First-principles data

compound; space group; system; experiment; method; remark; result
Ca2AgPt3; R-3m; -; -; r²SCAN; -; formation energy -0.83 eV/atom
ordered PdGe0.4Si0.6; P4/mmm, No. 123; using the Ru5Ge2Si3 cell parameters; -; MVS; -; density of states within about 0.2 eV of the Fermi energy 0.289 states/eV per atom
Li2ScBO4; I-4, No. 82; -; -; PBEsol; -; wavenumber of the lowest-lying optical phonon at the Brillouin zone centre (negative if imaginary) 194.3 1/cm
BSi2As; I-42d, No. 122; biaxial ε_∥ = +0.75%, (001) plane; -; HSE06; -; "theoretical minimum vertical band gap 0.642 eV; ΔE vs. the undeformed cell 1.323 meV per atom; average in-plane stress (tensile positive) 1.759 GPa"
SnGeSi; P-3m1, No. 164; -; -; LDA; -; density of states within about 0.2 eV of the Fermi energy 0.046 states/eV per atom
Nb5Si; Cmmm; on the lattice of Nb5Ga; -; HSE06; -; density of states within about 0.2 eV of the Fermi energy 0.563 states/eV per atom
ScTiB4; P6/mmm, No. 191; -; -; PET-MAD-S 1.6 (machine-learned potential); -; "Hill-averaged shear modulus G_H 202.7 GPa; Hill-averaged Young's modulus 446.8 GPa; elastic modulus C11 488.9 GPa; elastic modulus C12 30.24 GPa; elastic modulus C13 67.03 GPa; elastic modulus C33 382.9 GPa"
Ag2ZrCl6; R-3; -1% biaxial strain in the (0001) plane; -; M08-SO; -; theoretical minimum vertical band gap 7.057 eV
ScHBrI; P63mc, No. 186; -; -; r²SCAN+D3(BJ); -; formation energy -1.49 eV/atom
MAX-phase Ti2GaN; -; -; -; r²SCAN; -; mean atomic volume 12.9 A^3/atom
Cu2HgPbS4; I-42m, No. 121; biaxial ε_∥ = -1%, (001) plane; -; HSE06; -; wavenumber of the lowest-lying optical phonon at the Brillouin zone centre (negative if imaginary) 46.61 1/cm
ordered Ge0.5Sn0.5S0.75Se0.25; R3m, No. 160; -; -; r²SCAN; doubtful: it relaxed to a cell whose proportions differ from the given one's by over 8%; "Hill-averaged shear modulus G_H 16.26 GPa; Hill-averaged Young's modulus 40.58 GPa; elastic modulus C11 82.89 GPa; elastic modulus C12 26.35 GPa; elastic modulus C13 24.45 GPa"
rutile IrO2; -; uniaxial strain ε = +2% along [110]; unstrained IrO2 (P42/mnm): volume = 10.68 Å³/atom (diffraction); SevenNet-0 (machine-learned potential); -; mean atomic volume 11.1 A^3/atom
PdCuAsO; P4/nmm; -; -; PBEsol; -; formation energy -0.30 eV/atom
NbTi2; Fd-3m; -; -; SevenNet-l3i5 (machine-learned potential); -; "Hill-averaged shear modulus G_H 15.82 GPa; Hill-averaged Young's modulus 45.04 GPa; elastic modulus C11 115.5 GPa; elastic modulus C12 90.35 GPa; elastic modulus C44 18.42 GPa; isotropic Poisson ratio (VRH) 0.424"
Co2AlGe2; P-3m1; +2% biaxial strain in the (0001) plane; -; LDA; -; mean atomic volume 13.3 A^3/atom